Calculated properties

Task: estimate the r2SCAN result for cesium indium antimonide (Cs₂InSb) [Amm2].
Answer: computed bandgap energy 0.4 eV

Q: What does HSEsol give for the Sr-Sc-Ag compound Sr₂ScAg₃ [P4/mmm]?
A: The computed bandgap energy is 0.0 eV.

Q: What does PBEsol+D3(BJ) give for silicon carbide [Cmmm] (P = 9 GPa)?
A: The computed bandgap energy is 0.0 eV.
Experiment gives SiC (phase not stated) at ambient pressure a band gap of 3.23 eV (one of several polytypes).

Task: estimate the PBEsol+D3(BJ) result for In₅GaP₅Bi [Pmm2].
Answer: computed bandgap energy 0.0 eV

Task: estimate the HSE06 result for Ru7Al [Fmm2].
Answer: computed bandgap energy 0.0 eV

Q: What does HSE06 give for calcium lead selenide (CaPbSe₂) [P4/mmm] (at the lattice parameters of SrPbSe₂)?
A: The computed bandgap energy is 1.3 eV.

Task: estimate the HSE06 result for the Ta-Mn-Ir-Al compound TaMnIrAl [F-43m].
Answer: computed bandgap energy 0.9 eV

Task: estimate the LDA result for CuBSSe [I2₁2₁2₁].
Answer: computed bandgap energy 1.5 eV

Q: What does HSE06 give for Ba2ZnO3 [Immm] (on the lattice of Sr2ZnO3)?
A: The computed bandgap energy is 1.7 eV.

Task: estimate the HSE06 result for Pt3Ag [Cmmm].
Answer: computed bandgap energy 0.0 eV

Q: What does rVV10 give for beta-lead(II) oxide?
A: The computed bandgap energy is 1.8 eV.
In experiments on PbO (Pbcm), the band gap is 2.8 eV (massicot).

Task: estimate the HSE06 result for SrB₂PtO₆ [R-3].
Answer: computed bandgap energy 4.0 eV

Task: estimate the BEEF-vdW result for AlRu [P21/m] (on the lattice of AlCu).
Answer: computed bandgap energy 0.0 eV
In experiments on unstrained AlRu (Pm-3m), the band gap is 0 eV (metallic, no gap).

Q: What does HSE06+D3(BJ) give for GaIn₂TeSe₂ [P3m1] (-0.8% [11-20] uniaxial strain)?
A: The computed bandgap energy is 0.8 eV.

Task: estimate the TASK result for scandium gallium zinc oxide (ScGaZnO₄) [R3m].
Answer: computed bandgap energy 3.9 eV

Q: What does rVV10 give for Bi₂Sb₂SSeTe₄ [Cm] (+1% [001] uniaxial strain)?
A: The computed bandgap energy is 0.2 eV.